| Formula | Space group | Functional | Result | observed |
|---|---|---|---|---|
| monoclinic Tl2Te | C2/c | r2SCAN+rVV10 | cell parameter a 15.772 angstrom; lattice parameter b 9.006 angstrom; unit-cell parameter c 31.335 angstrom; lattice angle β 100.61 deg | - |
| CaGeO3 perovskite | Pnma | B3LYP | rigidity modulus μ of the isotropic aggregate 109 GPa; tensile modulus (isotropic) 274 GPa; isotropic Poisson ratio ν 0.253; elastic stiffness c11 317 GPa; elastic stiffness c12 121 GPa; elastic stiffness c13 102 GPa | shear modulus 109 GPa (perovskite, isotropic aggregate value) |
| orthorhombic Na2ZnSn2S6 | Fdd2 | SCAN | cell parameter a 13.049 angstrom; lattice parameter b 23.655 angstrom; unit-cell parameter c 7.307 angstrom | a = 12.951, b = 23.58, c = 7.285 Å (293 K, diffraction, on the paper's own axes) |
| thenardite-type Ag2SO4 | - | r2SCAN+rVV10 | formation energy from the elements -1.01 eV/atom | formation enthalpy -717.1 kJ/mol (orthorhombic, 298 K) |